Computed values

LaWN3 [Pna21] was studied in HSE06, where its calculated E_gap equals 1.4 eV. Measurements on LaWN3 (R3c) find a band gap of 1.2 eV (powder).
Cs2NiSbAs [Amm2] was studied in HSE06, where its calculated E_gap equals 1.3 eV.
NaHf2N3 [Immm] was studied in r2SCAN, where its calculated E_gap equals 1.3 eV.
BeP2 [I41/amd] was studied in PBE, where its calculated E_gap equals 0.0 eV.
RaSrHf2O6 [Imm2] was studied in r2SCAN, where its calculated E_gap equals 4.5 eV.
Within HSE06, HgPt2I6 [Pc] is found to have a calculated E_gap of 2.1 eV.
Within r2SCAN, CoBe2Al [Fm-3m] is found to have a calculated E_gap of 0.0 eV.
Within r2SCAN, LiMnNiSn [F-43m] is found to have a calculated E_gap of 0.0 eV.